Simulation summary

r2SCAN+rVV10 predicts that (NS2)(AsF6) (space group C2/m) has a mean atomic volume of 15.1 Å³ per atom.

DFT-HSE06 predicts that CuTaW3O12 (space group P-1) has a mean atomic volume of 12.6 Å³ per atom.

r2SCAN0 gives Ba4ZrO6 (space group R-3c) a mean atomic volume of 18.2 Å³ per atom.

r2SCAN+rVV10 gives Lu3BiS6 (space group C2/m) a mean atomic volume of 24.6 Å³ per atom.

r2SCAN+rVV10 gives SrAu2F8 (space group P2/c) a mean atomic volume of 15.1 Å³ per atom.

DFT-r2SCAN predicts that TlRh2O4 (space group R-3m) has a mean atomic volume of 15.0 Å³ per atom.

r2SCAN+rVV10 predicts that GeSi15C16 (space group Pmm2) has a mean atomic volume of 10.4 Å³ per atom.

DFT-r2SCAN gives TaPt3 (space group Pmmn) a mean atomic volume of 15.6 Å³ per atom. Measurements on it find a volume of 15.39 Å³/atom (diffraction).

DFT-r2SCAN predicts that RbSc4As2Te3 (space group P-6m2) has a mean atomic volume of 26.3 Å³ per atom.

r2SCAN+rVV10 predicts that CsAl2Ti4N3 (space group P-3) (without spin polarization) has a mean atomic volume of 21.3 Å³ per atom.

r2SCAN+rVV10 gives Sc11Te16 (space group P2/m) a mean atomic volume of 29.4 Å³ per atom.

DFT-r2SCAN gives YCo3O6 (space group C2/m) a mean atomic volume of 10.7 Å³ per atom.

DFT-PBEsol predicts that Co2Ga2SnGe (space group R3m) has a mean atomic volume of 15.7 Å³ per atom.

r2SCAN+rVV10 predicts that KSrCa3Co8GaGe7 (space group I4mm) has a mean atomic volume of 18.6 Å³ per atom.

DFT-r2SCAN gives RbSc4Zr3N8 (space group C2/m) a mean atomic volume of 12.7 Å³ per atom.

DFT-r2SCAN predicts that La4Ni3Ir (space group Imm2) has a mean atomic volume of 23.2 Å³ per atom.

DFT-r2SCAN gives CoIrP (space group F-43m) a mean atomic volume of 12.8 Å³ per atom.

DFT-HSE06 gives Sr5O4(O2) (space group C2/m) a mean atomic volume of 16.4 Å³ per atom.

DFT-r2SCAN gives Mg2Zr3N5 (space group I4/mmm) a mean atomic volume of 11.5 Å³ per atom.

r2SCAN+rVV10 predicts that Y2CTe (space group R-3m) has a mean atomic volume of 22.2 Å³ per atom.

DFT-r2SCAN gives LaBiO4 (space group C2/c) a mean atomic volume of 14.5 Å³ per atom.

r2SCAN+rVV10 gives K3O (space group P6_3/mcm) a mean atomic volume of 45.9 Å³ per atom.

DFT-PBEsol gives Ir2CuGe (space group Fm-3m) a mean atomic volume of 13.2 Å³ per atom.

DFT-r2SCAN gives Ca3MgTe2Se2 (space group Pmm2) a mean atomic volume of 27.7 Å³ per atom.